{"compound": "ordered Cs1.5K1.5As", "space_group": "R-3m", "method": "SevenNet-l3i5 (machine-learned potential)", "volume [Å³ per atom]": 51}
{"compound": "SrCaAl4Po8", "space_group": "P422", "method": "r²SCAN+rVV10", "volume [Å³ per atom]": 35}
{"compound": "HfTiTe4", "space_group": "Imma", "method": "PET-OMAD-S (machine-learned potential)", "volume [Å³ per atom]": 28}
{"compound": "Ag4TeSeS6", "space_group": "P1", "method": "DFT (r2SCAN)", "volume [Å³ per atom]": 23}
{"compound": "CdI2", "space_group": "P-3m1", "method": "HSE06+D3", "volume [Å³ per atom]": 37, "measured": "CdI2 (P3m1): volume = 35.45 Å³/atom (diffraction)"}
{"compound": "YCu4", "space_group": "I4/mmm", "method": "DFT (r2SCAN)", "volume [Å³ per atom]": 15}
{"compound": "Ca2Sc2AlSe6", "space_group": "C2/m", "method": "DFT (LDA)", "volume [Å³ per atom]": 23}
{"compound": "barium platinate", "space_group": "P63mc", "method": "SevenNet-l3i5 (machine-learned potential)", "volume [Å³ per atom]": 16}
{"compound": "WSi2O6", "space_group": "C2/c", "method": "DFT (r2SCAN)", "volume [Å³ per atom]": 11}
{"compound": "Sc6RhAs2", "space_group": "P-62m", "method": "DFT-PBEsol", "volume [Å³ per atom]": 19}
{"compound": "Ca2InGaP2", "space_group": "P4mm", "method": "MACE-MPA-0 (machine-learned potential)", "volume [Å³ per atom]": 25}
{"compound": "L12 ScRh3", "method": "DFT-PBEsol", "volume [Å³ per atom]": 15, "measured": "volume = 14.83 Å³/atom (diffraction)"}
{"compound": "Cd2Zn3SSe4", "space_group": "C2", "method": "DFT (r2SCAN)", "volume [Å³ per atom]": 24}
{"compound": "Sc2GeTe", "space_group": "R3m", "method": "PET-OMAD-S (machine-learned potential)", "volume [Å³ per atom]": 23}
{"compound": "SrRh2O6", "space_group": "P-31m", "method": "r²SCAN-L", "volume [Å³ per atom]": 14}
{"compound": "YNbN2O", "space_group": "Pmc21", "method": "HSE12+SOC", "volume [Å³ per atom]": 13}